| crystal | symmetry | method | result | expt. |
|---|---|---|---|---|
| C1b MnNiSb | - | MS2 | longitudinal speed of sound 4.98 km/s; transverse speed of sound 2.68 km/s; Debye temperature 348 K | Debye temperature 312 K (bulk value, inelastic neutron scattering) |
| cubic EuF2 | - | rev-vdW-DF2 | energy of formation -3.9 eV/atom | formation enthalpy -1188 kJ/mol, or -4.104 eV/atom |
| C14 ScFe2 | P63/mmc, #194 | optB86b-vdW | net moment 0.8 μB/atom | net moment 0.967 μB/atom (at 4.2 K, by magnetometry) |
| LuFe2O4 | R-3m, #166 | GGA-PBE | lattice constant a 3.429 Å; lattice constant c 25.319 Å | a = 3.433, c = 25.227 Å (rhombohedral layered LuFe2O4, ceramic, hexagonal setting, X-ray diffraction) |
| PbCu2O2 | C2/c, #15 | optB86b-vdW | energy of formation -0.8 eV/atom | - |
| monazite NdPO4 | - | RPBE | static permittivity 13 | static permittivity 10.3 (ceramic, microwave frequency) |
| D024 TiPd3 | P63/mmc | revPBE | lattice constant a 5.584 Å; lattice constant c 9.119 Å | a = 5.48, c = 8.96 Å (D0_24) |
| B1 LiCl | - | r²SCAN+D4 | lattice constant a 5.092 Å | a = 5.14 Å (rock-salt, 323 K, salt in PDMS foam, dry N2, partly dehydrated, in situ XRD) |